Calculated properties

Crystal & Symmetry & Case & Theory & Average volume per atom [Å³ per atom] & measured \\
\hline
Co$_{6}$Pd & C2/m & biaxial ε$_{∥}$ = -3%, (100) plane & GGA-PBEsol & 11 & - \\
β-trisilicon tetranitride & P6$_{3}$/m & biaxial ε$_{∥}$ = +1.2%, (0001) plane & MACE-MPA-0 (machine-learned potential) & 11 & unstrained Si3N4 (P63/m): volume = 10.39 Å³/atom (200 K, diffraction) \\
PbCd$_{2}$Se$_{3}$ & Imm2 & - & GGA-PBE & 34 & - \\
Ga$_{3}$AlPBi$_{3}$ & Cm & - & AM05 & 29 & - \\
Li2AuAgCd4 & R3m & - & GGA-PBE & 19 & - \\
ordered Sn$_{0.125}$Ge$_{0.125}$Si$_{0.75}$ & Pm & - & MACE-MPA-0 (machine-learned potential) & 22 & - \\
Sc$_{2}$AlN$_{3}$ & P-3m1 & +2% strain applied along the [11-20] axis & PET-MAD-S 1.6 (machine-learned potential) & 10 & - \\
half-Heusler MgCuSb & - & biaxial ε$_{∥}$ = -0.75%, (001) plane & GGA-PBE & 20 & unstrained MgCuSb (F-43m): volume = 19.55 Å³/atom (diffraction) \\
HfPtS4 & P2/m & -2.4% biaxial strain in the (100) plane & rev-vdW-DF2 & 20 & - \\
MoZrCN & P4/mmm & - & GGA-PBEsol & 11 & - \\
2H-copper indium oxide & P6$_{3}$/mmc & biaxial ε$_{∥}$ = -1%, (0001) plane & PBE+D3 & 14 & unstrained CuInO2 (R-3m): volume = 13.60 Å³/atom (diffraction) \\
TiTaWMo & Cmm2 & - & DFT-LDA & 16 & - \\
ordered Cs$_{0.5}$Rb$_{0.5}$ & P4/mmm & biaxial ε$_{∥}$ = +2%, (100) plane & DFT-LDA & 92 & - \\
As$_{4}$O$_{4}$SeTe & C2/m & - & MACE-MPA-0 (machine-learned potential) & 21 & - \\
ordered TaAs$_{0.5}$P$_{0.5}$ & Imm2 & +3% strain applied along the [010] axis & GGA-PBE & 17 & - \\
CdSnZnO$_{3}$ & P4mm & - & PBE+D3(BJ) & 14 & - \\
SnGe6Si & Cm & - & GFN1-xTB (tight binding) & 25 & - \\
NiAs-type molybdenum mononitride & - & biaxial ε$_{∥}$ = -0.5%, (0001) plane & PET-OMAD-S (machine-learned potential) & 10 & unstrained MoN (P63mc): volume = 10.01 Å³/atom (diffraction) \\
B6N5P & R32 & - & GFN1-xTB (tight binding) & 10 & - \\
rock-salt mercury oxide & Fm-3m & - & revPBE+D3(BJ) & 15 & HgO (Imm2): volume = 16.13 Å³/atom (diffraction) \\
Ge3Si5 & P3m1 & - & GFN1-xTB (tight binding) & 23 & - \\
tungstic oxide & Pm-3m & - & DFT-LDA & 13 & WO3 (P21/c): volume = 13.24 Å³/atom (diffraction) \\
TaSiC$_{2}$ & P3m1 & -3.6% strain applied along the [0001] axis & GGA-PBEsol & 12 & - \\
SbRuFe$_{2}$O$_{6}$ & R3 & - & GGA-PBE & 12 & - \\